Calculated properties

Formula & Symmetry & System & measured & Method & Remark & Result \\
\hline
W$_2$Pt$_4$Ni$_3$ intermetallic & C2/m & +2.4% [100] uniaxial strain & - & PBEsol & - & DOS near E$_F$ (about ±0.2 eV) 0.473 states/eV per atom; total energy per atom referenced to zero strain 6.722 meV per atom; uniaxial stress (+ tensile, − compressive) 6.478 GPa \\
NaC$_9$H$_7$O$_7$ & P-1 & - & volume 10.08 Å³/atom (296 K, diffraction) & r²SCAN & - & mean atomic volume 10.0 Å³/atom \\
Cd$_5$Zn$_2$S$_6$Se & R3m & - & - & PET-OMAD-S (machine-learned potential) & - & Hill shear modulus 19.40 GPa; polycrystalline Young's modulus (Hill) 52.66 GPa; elastic constant C$_{11}$ 91.04 GPa; elastic constant C$_{12}$ 47.08 GPa; elastic constant C$_{13}$ 43.10 GPa; elastic constant C$_{33}$ 106.3 GPa \\
lead oxide (Pb$_3$O$_4$) & Pbam & (001)-plane biaxial strain: -1% & unstrained Pb3O4 (P42/mbc): volume 18.20 Å³/atom (293 K, diffraction) & r²SCAN & - & mean atomic volume 16.8 Å³/atom \\
anti-Ruddlesden–Popper Ca$_4$Bi$_2$O & - & +1.5% strain along [100], no Poisson relaxation & - & r²SCAN & - & hole effective mass (harmonic mean over directions) 0.226 m_e; total energy per atom referenced to zero strain 1.633 meV per atom; uniaxial stress (+ tensile, − compressive) 1.456 GPa \\
Ta$_3$VC$_2$P$_2$ & P-3m1 & - & - & PET-MAD-S 1.6 (machine-learned potential) & - & mean atomic volume 12.9 Å³/atom \\
Ti$_3$S$_3$Se$_2$Te & P3m1 & - & - & HSE06+D3(BJ) & - & DOS near E$_F$ (about ±0.2 eV) 0.143 states/eV per atom \\
Sr$_2$CuAuIn$_4$ intermetallic & Amm2 & - & - & WC & - & mean atomic volume 24.4 Å³/atom \\
BaSrAl4O8 & P-31m & - & - & r²SCAN & - & ΔE$_f$ -3.39 eV per atom \\
RuCuAl$_3$ intermetallic & I4mm & shear strain of +6.75% between the [110] and [001] directions & - & r²SCAN & - & DOS near E$_F$ (about ±0.2 eV) 0.237 states/eV per atom; total energy per atom referenced to zero strain 22.21 meV per atom; shearing stress 7.894 GPa \\
MgZnSiAl2 & I4mm & on the lattice of MgZnGaAl2 & - & r2SCAN+SOC & - & DOS near E$_F$ (about ±0.2 eV) 0.382 states/eV per atom \\
calcium scandium oxide (Ca$_2$Sc$_2$O$_5$) & C2/m & - & - & r2SCAN+rVV10 & doubtful: it includes the strain energy of another functional's geometry & ΔE$_f$ -3.60 eV per atom \\
TiNi7 & P-6m2 & - & - & r²SCAN & doubtful & elastic constant C$_{33}$ 348.6 GPa; elastic constant C$_{44}$ 61.20 GPa; ν$_H$ 0.342; longitudinal acoustic velocity (polycrystalline average) 5.981 km s⁻¹; polycrystalline shear wave velocity 2.929 km s⁻¹; Debye temperature Θ$_D$ from the average sound velocity 440.8 K \\
FePb$_2$C$_6$N$_6$ & P-3 & - & - & HISS & - & electron effective mass m* 1.33 m_e \\
hafnium molybdenum nitride (Hf$_4$MoN$_3$) & P6$_3$/mmc & - & - & PBEsol & - & mean atomic volume 13.3 Å³/atom \\
InGa7Se7S & P3m1 & - & - & PET-OMAD-S+D3(BJ) (machine-learned potential) & - & ΔE$_f$ -0.52 eV per atom \\
Ti$_2$Ru$_4$Ni$_2$Al$_3$Si & I4mm & (001)-plane biaxial strain: -3% & - & PET-OMat-S (machine-learned potential) & - & mean atomic volume 12.9 Å³/atom \\
beryllium arsenide (BeAs$_2$) & C2/c & at 16 gigapascals & - & HSE06 & - & maximum distance from Be to its first-shell neighbors 2.136 Å; ΔV/V -13.91 % \\
zinc iron germanide (Zn$_2$Fe$_3$Ge) & R-3m & 120° spin configuration & - & PBEsol & - & mean nearest-neighbor separation 2.473 Å \\
CH$_7$P$_7$O$_4$ & Pc & - & - & HISS & - & calculated bandgap 2.15 eV \\
tin magnesium oxide (SnMg$_4$O$_5$) & I4/mmm & - & - & MACE-MPA-0 (machine-learned potential) & - & Hill shear modulus 31.05 GPa; polycrystalline Young's modulus (Hill) 84.42 GPa; elastic constant C$_{11}$ 223.7 GPa; elastic constant C$_{12}$ 66.21 GPa; elastic constant C$_{13}$ 85.30 GPa; elastic constant C$_{33}$ 88.18 GPa \\
BaAg$_2$SiO$_3$Se & Cmm2 & (100)-plane biaxial strain: -2% & - & r²SCAN & - & mean atomic volume 17.5 Å³/atom \\
In$_2$Ga$_2$BAs$_5$ & Imm2 & Imm2 site ordering, fraction of unlike pairs = 60% & - & PBEsol & doubtful: it relaxed to a cell whose proportions differ from the given one's by over 8% & relative energy E$_{rel}$ (reference: I-4m2 ordering) -2.452 meV per atom \\
scandium silver selenide (Sc$_5$AgSe$_8$) & I-4 & - & - & r²SCAN & - & ΔE$_f$ -1.70 eV per atom \\
Ta$_2$Ni$_7$ intermetallic & C2/m & - & - & r²SCAN & - & calculated bandgap 0.00 eV \\
chromium silver telluride (CrAg$_3$Te$_4$) & P-43m & - & - & HSE06 & - & highest spin magnetic moment among all atomic sites 3.224 Bohr magnetons \\
manganese aluminum germanide (MnAl$_6$Ge$_2$) & P-62m & - & - & HSE06 & doubtful: it includes the strain energy of another functional's geometry & ΔE$_f$ 0.13 eV per atom \\
scandium tin sulfide (Sc$_2$SnS$_4$) & Cmcm & - & - & r²SCAN & - & a-axis length 3.761 Å; b lattice parameter 12.44 Å; unit cell dimension c 12.88 Å; density 3.713 g/cc; mean nearest-neighbor separation 2.589 Å \\
Ti5W3CN3 & Imm2 & at 2 GPa & - & PBEsol & - & mean atomic volume 12.1 Å³/atom \\
BiFeO3 & P4mm & -1.2% uniaxial strain along [110] & - & PBEsol+U & - & calculated bandgap 1.52 eV \\
lutetium bismuth molybdenum nitride (LuBi$_3$Mo$_4$N$_{12}$) & C2 & - & - & optB88-vdW & doubtful: it includes the strain energy of another functional's geometry & ΔE$_f$ -0.45 eV per atom \\
MnFe$_2$In intermetallic & P4/mmm & - & - & PET-OMat-S (machine-learned potential) & - & B$_0$ 103 GPa \\